Within an estimate of Ce³⁺'s light (r²SCAN+U ΔSCF and a learned potential's force constants, scaled to measurement), Cs3YI6 (space group P21/c) is found to have a predicted energy of the 5d–4f luminescence of Ce³⁺ of 3.16 eV.
Ba3CaBe4(CN2)2N4 (space group P4/nbm) (site: Ba1) was studied in an estimate of Ce³⁺'s light (PBEsol ΔSCF and a learned potential's force constants, scaled to measurement), where its predicted energy of the 5d–4f luminescence of Ce³⁺ equals 2.12 eV.
Within an estimate of Ce³⁺'s light (r²SCAN+U ΔSCF and a learned potential's force constants, scaled to measurement), LiSrAlN2 (space group P21/c) is found to have a predicted energy of the 5d–4f luminescence of Ce³⁺ of 1.72 eV.
Within an estimate of Ce³⁺'s light (PBEsol ΔSCF and a learned potential's force constants, scaled to measurement), pyrochlore lanthanum hafnate is found to have a predicted energy of the 5d–4f luminescence of Ce³⁺ of 3.37 eV.
Within an estimate of Ce³⁺'s light (PBEsol ΔSCF and a learned potential's force constants, scaled to measurement), NaGdCl4 (space group P-1) is found to have a predicted energy of the 5d–4f luminescence of Ce³⁺ of 3.55 eV.
Within an estimate of Ce³⁺'s light (r²SCAN+U ΔSCF and a learned potential's force constants, scaled to measurement), Ba7AgGa5Se15 (space group P31c) is found to have a predicted energy of the 5d–4f luminescence of Ce³⁺ of 2.70 eV.
Within an estimate of Ce³⁺'s light (r²SCAN+U ΔSCF and a learned potential's force constants, scaled to measurement), NaLiCaI4 (space group Pnma) is found to have a predicted energy of the 5d–4f luminescence of Ce³⁺ of 3.12 eV.
Within an estimate of Ce³⁺'s light (r²SCAN+U ΔSCF and a learned potential's force constants, scaled to measurement), LaMg2PN4 (space group P3121) is found to have a predicted energy of the 5d–4f luminescence of Ce³⁺ of 2.26 eV.
Within an estimate of Ce³⁺'s light (PBEsol ΔSCF and a learned potential's force constants, scaled to measurement), Sr3GdB3N6 (space group R-3m) is found to have a predicted energy of the 5d–4f luminescence of Ce³⁺ of 2.00 eV.
La6Mg5Be7P6N24 (space group P1) was studied in an estimate of Ce³⁺'s light (r²SCAN+U ΔSCF and a learned potential's force constants, scaled to measurement), where its predicted energy of the 5d–4f luminescence of Ce³⁺ equals 1.94 eV.
LaYO3 (lanthanum yttrium oxide) (space group R-3) was studied in an estimate of Ce³⁺'s light (r²SCAN+U ΔSCF and a learned potential's force constants, scaled to measurement), where its predicted energy of the 5d–4f luminescence of Ce³⁺ equals 2.37 eV.
Within an estimate of Ce³⁺'s light (r²SCAN+U ΔSCF and a learned potential's force constants, scaled to measurement), LaAlBr6 (space group Pnna) is found to have a predicted energy of the 5d–4f luminescence of Ce³⁺ of 3.39 eV.
CaAlBO4 (space group Pnma) was studied in an estimate of Ce³⁺'s light (PBEsol ΔSCF and a learned potential's force constants, scaled to measurement), where its predicted energy of the 5d–4f luminescence of Ce³⁺ equals 3.01 eV.
La2BeAl2O7 (space group P-421m) was studied in an estimate of Ce³⁺'s light (r²SCAN+U ΔSCF and a learned potential's force constants, scaled to measurement), where its predicted energy of the 5d–4f luminescence of Ce³⁺ equals 3.19 eV.
Ba2Ge5Si3O18 (space group P-6) was studied in an estimate of Ce³⁺'s light (r²SCAN+U ΔSCF and a learned potential's force constants, scaled to measurement), where its predicted energy of the 5d–4f luminescence of Ce³⁺ equals 3.35 eV.
GdLu2Al5O12 (space group I41/acd) was studied in an estimate of Ce³⁺'s light (PBEsol ΔSCF and a learned potential's force constants, scaled to measurement), where its predicted energy of the 5d–4f luminescence of Ce³⁺ equals 2.54 eV.